formula  symmetry  case  functional  result  observed
C14 ScMn₂  -  -  rev-vdW-DF2  μ_spin(Mn) 1.30 μB  -
tetragonal CsPb₂Br₅  I4/mcm  -  r2SCAN+D3  lattice parameter a 8.473 angstrom; lattice parameter c 15.141 angstrom  a = 8.48, c = 15.25 Å (body-centered tetragonal, 300 K)
CaMn₂O₄  Pbcm  -  vdW-DF2  μ_spin(Mn) 3.06 μB  ordered moment = 3.6 μB (orthorhombic, for Mn, 4.2 K)
phenakite (Be₂SiO₄)  -  -  PBEsol  volume 8.9 Å3/atom  volume = 8.82 Å³/atom (diffraction)
half-Heusler TiCoSb  -  -  OFR2  lattice parameter a 5.830 angstrom  a = 5.872 Å (MgAgAs type (half-Heusler))
geikielite (MgTiO₃)  R3̄  -  PET-OMATPES (a learned potential that was trained on r2SCAN), at its own relaxed structure and not DFT's  formation energy from the elements -3.22 eV atom⁻¹  formation enthalpy = -1570 kJ/mol (298 K, Kubaschewski's thermochemical tables)
cubic Laves phase ZrCo₂  -  -  r²SCAN  lattice parameter a 6.951 angstrom  a = 6.929 Å (C15)
MgGa₂S₄  C2/c  r²SCAN-relaxed geometry  r2SCAN with independent particles and G0W0's gap  optical dielectric constant 4.88  -